Simulation summary

crystal & symmetry & theory & remark & result & experiment \\
\hline
gallium molybdenum sulfide (GaMo4S8) & F-43m & optB88-vdW & - & lattice constant a 9.814 Å & a = 9.74 Å (diffraction) \\
thallium cadmium tin selenide (Tl2CdSnSe4) & I-42m & rVV10 & - & lattice constant a 8.180 Å; lattice constant c 7.014 Å & a = 8.049, c = 6.857 Å (polycrystal, powder X-ray diffraction) \\
Ba2V4Te3O18 & C2/c & DFT (PBE) & it relaxed far from the starting structure & lattice constant a 20.656 Å; lattice constant b 5.812 Å; lattice constant c 14.844 Å; cell angle β 99.47 degrees & - \\
cubic perovskite CsCaCl3 & Pm-3m & r2SCAN+D4 & - & lattice constant a 5.392 Å & a = 5.396 Å (perovskite) \\